Calculated properties

Compound, Space group, Case, Method, Remark, Result, experimental value
CoNiTi2O6, R3, -, r2SCAN, not the ground state, lattice constant a 5.041 Å; lattice constant c 13.78 Å; density 5.083 g/cm³; mean distance to the nearest neighbour 1.903 Å; shortest distance from O to its first shell of neighbours 1.868 Å; longest distance from O to its first shell of neighbours 2.165 Å, -
Ti2SrBaO6, R3m, ε_biax = -2% in the (0001) plane, PBEsol, -, lattice constant a 5.462 Å; lattice constant c 13.82 Å; density 5.814 g/cm³; mean distance to the nearest neighbour 2.072 Å; strain normal to the (0001) plane 1.013 %, -
ScInN2, C2/m, +1.2% uniaxial strain along [001], PBE, -, lattice constant a 10.79 Å; lattice constant b 3.259 Å; lattice constant c 5.707 Å; density 6.293 g/cm³; mean distance to the nearest neighbour 2.280 Å; shortest distance from Sc to its first shell of neighbours 2.249 Å, -
Cr3FeO7, R-3, -, PBE+U, -, lattice constant a 7.833 Å; lattice constant c 14.47 Å, -
PbSnTe2, Pmma, +0.5% biaxial strain in the (001) plane, r2SCAN, -, lattice constant a 7.930 Å; lattice constant b 4.504 Å; lattice constant c 7.700 Å; density 7.016 g/cm³; mean distance to the nearest neighbour 3.233 Å; shortest distance from Sn to its first shell of neighbours 3.208 Å, -
Ge2SbInTe5, P3m1, -, rVV10, -, lattice constant a 4.343 Å; lattice constant c 17.11 Å; density 6.062 g/cm³; mean distance to the nearest neighbour 3.011 Å, "Ge2SbInTe5 (trigonal, P-3m1): density 6.4356 g/cm³ (X-ray density from lattice parameters)"
NbP, I41md, -1% uniaxial strain along [110], PBEsol, -, lattice constant a 3.302 Å; lattice constant c 11.35 Å; density 6.649 g/cm³; mean distance to the nearest neighbour 2.507 Å; shortest distance from P to its first shell of neighbours 2.507 Å; longest distance from P to its first shell of neighbours 2.527 Å, "unstrained NbP (NbP type, room-temperature phase, I41md): a = 3.325, c = 11.38 Å; unstrained NbP (tetragonal, I41md): density 6.5 g/cm³ (298 K)"
NiPd3Co2Fe2, P2/m, ε_biax = +0.8% in the (001) plane, PBE, -, lattice constant a 4.623 Å; lattice constant b 2.666 Å; lattice constant c 8.677 Å; density 9.581 g/cm³; mean distance to the nearest neighbour 2.581 Å; shortest distance from Co to its first shell of neighbours 2.544 Å, -
W3NbS7Se, Cm, under uniaxial strain of +2% in the [100] direction, PBE+D3(BJ), -, lattice constant a 25.28 Å; lattice constant b 3.206 Å; lattice constant c 5.557 Å; density 7.193 g/cm³; mean distance to the nearest neighbour 2.424 Å; shortest distance from W to its first shell of neighbours 2.406 Å, -
Al2GaAs3, P3m1, -, PBEsol, -, lattice constant a 4.022 Å; lattice constant c 9.844 Å; density 4.195 g/cm³; mean distance to the nearest neighbour 2.461 Å; shortest distance from Al to its first shell of neighbours 2.459 Å; longest distance from Al to its first shell of neighbours 2.465 Å, -
ZnCd2Cl6, P-3m1, under uniaxial strain of +4.5% in the [11-20] direction, r2SCAN+D3(BJ), -, lattice constant a 3.714 Å; lattice constant c 17.33 Å; density 3.916 g/cm³; mean distance to the nearest neighbour 2.530 Å; shortest distance from Cl to its first shell of neighbours 2.400 Å; longest distance from Cl to its first shell of neighbours 2.649 Å, -
Al3In5N8, P3m1, ε_biax = -0.8% in the (0001) plane, PBE, -, lattice constant a 3.368 Å; lattice constant c 22.41 Å; density 5.786 g/cm³; mean distance to the nearest neighbour 2.010 Å; shortest distance from N to its first shell of neighbours 1.877 Å; longest distance from N to its first shell of neighbours 2.202 Å, -
Sn6S, P-31c, +1% biaxial strain in the (0001) plane, rev-vdW-DF2, -, lattice constant a 6.334 Å; lattice constant c 10.74 Å; density 6.627 g/cm³; mean distance to the nearest neighbour 2.872 Å; shortest distance from S to its first shell of neighbours 2.872 Å; longest distance from S to its first shell of neighbours 2.872 Å, -
Mg2HgSeTe2, P3m1, -, PBEsol, -, lattice constant a 4.473 Å; lattice constant c 10.83 Å; density 5.160 g/cm³; mean distance to the nearest neighbour 2.691 Å; shortest distance from Hg to its first shell of neighbours 2.784 Å; longest distance from Hg to its first shell of neighbours 2.807 Å, -
PbSn3Se2Te2, I4/mmm, ε_biax = +3% in the (001) plane, LDA, -, lattice constant a 6.280 Å; density 6.758 g/cm³; longest distance from Se to its first shell of neighbours 3.140 Å; strain normal to the (001) plane -0.269 %, -
CoMoB, Pnma, ε_biax = -1% in the (010) plane, PBE, -, lattice constant a 5.682 Å; lattice constant b 3.270 Å; lattice constant c 6.540 Å; density 9.055 g/cm³; mean distance to the nearest neighbour 2.181 Å; shortest distance from B to its first shell of neighbours 2.082 Å, "CoMoB (Pnma): a = 5.741, b = 3.232, c = 6.634 Å (diffraction, on the paper's own axes)"
GeBi2Te4, -, nanosheet, PBEsol, -, lattice constant a 4.255 Å; mean distance to the nearest neighbour 2.996 Å; height between the outermost atoms 11.11 Å; shortest distance from Bi to its first shell of neighbours 3.023 Å; longest distance from Bi to its first shell of neighbours 3.220 Å, -
ZnCd2S2Se, I-4m2, ε_biax = -0.5% in the (001) plane, PBEsol, -, lattice constant a 4.030 Å; lattice constant c 17.56 Å; density 5.044 g/cm³; mean distance to the nearest neighbour 2.453 Å; shortest distance from Zn to its first shell of neighbours 2.358 Å; longest distance from Zn to its first shell of neighbours 2.358 Å, -
β-GaLiO2, -, ε_biax = +0.5% in the (010) plane, PBE, -, lattice constant a 5.490 Å; lattice constant b 6.411 Å; lattice constant c 5.111 Å; density 4.012 g/cm³; mean distance to the nearest neighbour 1.902 Å; shortest distance from Li to its first shell of neighbours 1.988 Å, "GaLiO2 (beta, orthorhombic, Pna21): a = 5.406, b = 6.38, c = 5.013 Å (Pna2_1 setting, X-ray powder diffraction, on the paper's own axes); unstrained GaLiO2 (orthorhombic, Pna21): density 4.175 g/cm³"
VTi4CN4, Immm, ε_biax = -0.8% in the (001) plane, r2SCAN, -, lattice constant a 2.966 Å; lattice constant b 4.182 Å; lattice constant c 15.06 Å; density 5.518 g/cm³; mean distance to the nearest neighbour 2.091 Å; shortest distance from N to its first shell of neighbours 2.091 Å, -
ZnEu2SiP, Cmc2_1, -, PBE+U, -, lattice constant a 4.105 Å; lattice constant b 16.12 Å; lattice constant c 7.696 Å, -
TaW, Cmmm, -1.2% biaxial strain in the (001) plane, PBEsol, -, lattice constant a 3.166 Å; lattice constant b 4.508 Å; lattice constant c 4.577 Å; density 18.55 g/cm³; mean distance to the nearest neighbour 2.754 Å; shortest distance from Ta to its first shell of neighbours 2.754 Å, -
Ni3Rb2S4, Fmmm, -, r2SCAN, -, lattice constant a 5.864 Å; lattice constant b 9.935 Å; lattice constant c 13.79 Å; density 3.929 g/cm³; mean distance to the nearest neighbour 2.465 Å, "a = 5.875, b = 9.926, c = 13.649 Å (powder XRD, on the paper's own axes)"
TiSi2C3, P6_3mc, -, PBE, -, lattice constant a 3.158 Å; lattice constant c 15.81 Å; density 3.407 g/cm³; mean distance to the nearest neighbour 1.922 Å, -